DFT results

[PET-OMat-S (machine-learned potential)] antifluorite magnesium silicide, uniaxial strain ∥ [001]: +1.5%: atomic volume = 21.7 A^3/atom; vs observed: unstrained Mg2Si (Fm-3m): volume 21.22 Å³/atom (diffraction)
[DFT-PBE] sphalerite zinc selenide, +0.75% isotropic strain within the (001) plane: atomic volume = 23.6 A^3/atom; vs observed: unstrained ZnSe (F-43m): volume 22.76 Å³/atom (diffraction)